Crystal	Method	Formation energy per atom [eV/atom]	lab value
Cu3Au-type InNi3	PBEsol	-0.08	InNi3 (P63/mmc): formation enthalpy = -47.1 kJ/mol (at 298 K)